First-principles data

formula; space group; case; lab value; functional; ΔEf [eV atom⁻¹]
NaLiF2; R-3m; -; -; DFT (r2SCAN); -3.04
CsLiAuSCl; Pnma; -; -; DFT (r2SCAN); -1.33
Cs2KScCl6; P21/c; no spin; -; r²SCAN+rVV10; -2.48
NaCaZr2F11; C2/m; -; -; DFT (r2SCAN); -3.97
K2FeAuF6; Fm-3m; -; -; r²SCAN+U; -2.34
antifluorite K2Se; -; -; formation enthalpy -394 kJ/mol (298 K, thermochemical tables); r²SCAN+rVV10; -1.29
BaAgSb; P63/mmc; -; -; hybrid DFT (HSE06); -0.93
Mn6VO8; P-42m; -; -; r²SCAN+U; -2.03
CsCuHg2Se3; P4_2/mmc; -; -; hybrid DFT (HSE06); -0.55
Cs2PbNiF6; Fm-3m; -; -; r²SCAN+U; -2.68
LiAlS2; Pmc21; -; -; r²SCAN+rVV10; -1.46
ZrNI; P2_1/c; -; -; r²SCAN+D3; -1.66
URh2Si2; I4/mmm; -; -; DFT (PBE); -0.82
NpOsZn; R3m; -; -; DFT (PBE); 0.02
CoO; P6_3/mmc; -; CoO (cubic, Fm-3m): formation enthalpy -239.3 kJ/mol, or -1.24 eV/atom (298 K); r²SCAN+U; -1.21
Li2MoAl; P4/nmm; -; -; DFT (r2SCAN); -0.10